Simulation summary

Task: estimate the PET-MAD-S 1.6 (machine-learned potential) result for Na2CdF6 (sodium cadmium fluoride) [Fm-3m].
Answer: volume per atom 14 Å³ per atom

Q: What does HISS give for Cd2Sn2P3Sb [C2]?
A: The volume per atom is 27 Å³ per atom.

Task: estimate the r2SCAN meta-GGA result for HfTaNi4Si4 (hafnium tantalum nickel silicide) [Cmmm] (at 15 GPa).
Answer: volume per atom 12 Å³ per atom

Q: What does PET-MAD-S 1.6 (machine-learned potential) give for KGaSi (potassium gallium silicide) [P-6m2]?
A: The volume per atom is 27 Å³ per atom.

Task: estimate the rev-vdW-DF2 result for Pt7Zn intermetallic [Fm-3m].
Answer: volume per atom 15 Å³ per atom

Task: estimate the r²SCAN+rVV10 result for PtCu2Al intermetallic [P4/mmm].
Answer: volume per atom 13 Å³ per atom

Q: What does rVV10 give for Zr2SSe3 [P-3m1]?
A: The volume per atom is 25 Å³ per atom.

Q: What does r2SCAN meta-GGA give for ScNb2B6 [P6/mmm]?
A: The volume per atom is 9 Å³ per atom.

Task: estimate the HSE06 hybrid DFT result for Y6SbO12 [R-3].
Answer: volume per atom 13 Å³ per atom

When SrO2 (I4/mmm) is measured, the volume is 13.76 Å³/atom (diffraction).
Task: estimate the MACE-MPA-0 (machine-learned potential) result for SrO2 (strontium oxide) [Immm].
Answer: volume per atom 16 Å³ per atom

Task: estimate the r²SCAN+SOC result for Ta2Al3 [C2/m].
Answer: volume per atom 16 Å³ per atom

Task: estimate the r2SCAN meta-GGA result for Ca6PtAg intermetallic [Amm2] (+2.25% axial strain in the [010] direction).
Answer: volume per atom 33 Å³ per atom